{"formula": "SrCo2Ge2", "sg": "I4/mmm, no. 139", "xc": "DFT-r2SCAN", "remark": "without LO-TO splitting", "highest zone-center phonon [cm⁻¹]": 298}
{"formula": "Cs2AgRhCl6", "sg": "Fm-3m, no. 225", "xc": "PET-MAD-S 1.6 (machine-learned potential)", "remark": "without LO-TO splitting", "highest zone-center phonon [cm⁻¹]": 292}
{"formula": "B3GaAs4", "sg": "P3m1, no. 156", "xc": "SevenNet-0 (machine-learned potential)", "remark": "without LO-TO splitting", "highest zone-center phonon [cm⁻¹]": 617}
{"formula": "wurtzite ZnTe", "sg": "P63mc", "case": "+1% biaxial strain in the (11-20) plane", "observed": "unstrained ZnTe (zinc blende, F-43m): highest zone-centre phonon 177 cm⁻¹ (single crystal, 300 K, off-resonance Raman)", "xc": "PBEsol+D3(BJ)", "remark": "without LO-TO splitting", "highest zone-center phonon [cm⁻¹]": 199}